MS2 predicts that Bi2Ge3O9 (P63/m) has an isotropic shear modulus of 32.6 GPa, a polycrystalline Young's modulus E of 79.9 GPa, a Poisson's ratio of a randomly oriented polycrystal of 0.225, a stiffness matrix element C11 of 106 GPa, a stiffness matrix element C12 of 17.0 GPa and a stiffness matrix element C13 of 29.9 GPa.
GGA-PBE predicts that cubic scandium(III) fluoride has an isotropic shear modulus of 41.0 GPa, a polycrystalline Young's modulus E of 107 GPa, a Poisson's ratio of a randomly oriented polycrystal of 0.301, a stiffness matrix element C11 of 232 GPa, a stiffness matrix element C12 of 18.2 GPa and a stiffness matrix element C13 of 18.2 GPa.
DFT-LDA predicts that NaCl-type calcium monotelluride has an isotropic shear modulus of 27.8 GPa, a polycrystalline Young's modulus E of 68.9 GPa, a Poisson's ratio of a randomly oriented polycrystal of 0.241, a stiffness matrix element C11 of 104 GPa, a stiffness matrix element C12 of 14.3 GPa and a stiffness matrix element C13 of 14.3 GPa.
optB86b-vdW gives GdFe3(BO3)4 (R32) an isotropic shear modulus of 46.9 GPa, a polycrystalline Young's modulus E of 129 GPa, a Poisson's ratio of a randomly oriented polycrystal of 0.371, a stiffness matrix element C11 of 298 GPa, a stiffness matrix element C12 of 181 GPa and a stiffness matrix element C13 of 103 GPa.
revPBE+D3 predicts that zinc-blende BP (F-43m) has an isotropic shear modulus of 173 GPa, a polycrystalline Young's modulus E of 390 GPa, a Poisson's ratio of a randomly oriented polycrystal of 0.128, a stiffness matrix element C11 of 358 GPa, a stiffness matrix element C12 of 83.2 GPa and a stiffness matrix element C13 of 83.2 GPa. Experiment gives it a shear modulus of 136 GPa, a Young's modulus of 324 GPa, a Poisson's ratio of 0.19, a C11 of 315 GPa (293 K) and a C12 of 100 GPa (293 K).
optB86b-vdW gives alpha-hafnium metal an isotropic shear modulus of 55.7 GPa, a polycrystalline Young's modulus E of 144 GPa, a Poisson's ratio of a randomly oriented polycrystal of 0.290, a stiffness matrix element C11 of 189 GPa, a stiffness matrix element C12 of 74.7 GPa and a stiffness matrix element C13 of 74.2 GPa. When it is measured, the shear modulus is 56 GPa (293 K), the Young's modulus is 141 GPa (293 K), the Poisson's ratio is 0.26 (293 K), the C11 is 181 GPa (hexagonal, single crystal, 298 K), the C12 is 77.2 GPa (single crystal, 300 K) and the C13 is 66.1 GPa (α, hcp, single crystal, 298 K, adiabatic).
BEEF-vdW predicts that zircon terbium orthovanadate has an isotropic shear modulus of 48.4 GPa, a polycrystalline Young's modulus E of 128 GPa, a Poisson's ratio of a randomly oriented polycrystal of 0.321, a stiffness matrix element C11 of 219 GPa, a stiffness matrix element C12 of 39.8 GPa and a stiffness matrix element C13 of 72.8 GPa. Experiment gives TbVO4 (I41/amd) a C11 of 240 GPa and a C12 of 55 GPa.
r²SCAN gives 3C-carborundum (F-43m) an isotropic shear modulus of 204 GPa, a polycrystalline Young's modulus E of 471 GPa, a Poisson's ratio of a randomly oriented polycrystal of 0.154, a stiffness matrix element C12 of 133 GPa, a stiffness matrix element C13 of 133 GPa and a stiffness matrix element C44 of 263 GPa. In experiments on it, the shear modulus is 192 GPa (zinc blende (3C, beta), quoted earlier experiment), the Young's modulus is 470 GPa (sphalerite), the Poisson's ratio is 0.16 (β, cubic, polycrystal, CVD material), the C12 is 142 GPa (cubic) and the C44 is 256 GPa (zinc blende (3C, beta), quoted earlier experiment).
vdW-DF-cx gives ZrB12 (Fm-3m) an isotropic shear modulus of 203 GPa, a polycrystalline Young's modulus E of 472 GPa, a Poisson's ratio of a randomly oriented polycrystal of 0.162, a stiffness matrix element C11 of 430 GPa, a stiffness matrix element C12 of 134 GPa and a stiffness matrix element C13 of 134 GPa. When it is measured, the C11 is 443 GPa (low-temperature measurement) and the C12 is 129 GPa (low-temperature measurement).
MS2 predicts that zinc blende mercury(II) selenide (F-43m) has an isotropic shear modulus of 13.4 GPa, a polycrystalline Young's modulus E of 36.8 GPa, a Poisson's ratio of a randomly oriented polycrystal of 0.378, a stiffness matrix element C11 of 59.5 GPa, a stiffness matrix element C12 of 45.4 GPa and a stiffness matrix element C13 of 45.4 GPa. Measurements on it find a shear modulus of 14.8 GPa (isotropic average of measured elastic constants), a Poisson's ratio of 0.361 (isotropic average of measured elastic constants), a C11 of 69 GPa (0 K, 10 MHz ultrasonic pulse-echo) and a C12 of 44 GPa (cubic).
DFT-LDA predicts that ZrSi2 (Cmcm) has an isotropic shear modulus of 106 GPa, a polycrystalline Young's modulus E of 255 GPa, a Poisson's ratio of a randomly oriented polycrystal of 0.199, a stiffness matrix element C11 of 261 GPa, a stiffness matrix element C12 of 87.1 GPa and a stiffness matrix element C13 of 101 GPa. When ZrSi2 (Cmcm) is measured, the Young's modulus is 234.8 GPa (orthorhombic) and the Poisson's ratio is 0.22.
HSE06+D3 gives epsilon-iron monosilicide (P213) an isotropic shear modulus of 145 GPa, a polycrystalline Young's modulus E of 343 GPa, a Poisson's ratio of a randomly oriented polycrystal of 0.184, a stiffness matrix element C11 of 362 GPa, a stiffness matrix element C12 of 90.8 GPa and a stiffness matrix element C13 of 90.8 GPa. In experiments on it, the shear modulus is 116.5 GPa (ultrasonic interferometry with synchrotron X-rays), the Young's modulus is 310 GPa, the C11 is 316.7 GPa (single crystal, 300 K) and the C12 is 112.9 GPa (single crystal, 292.8 K, ultrasonic pulse-echo).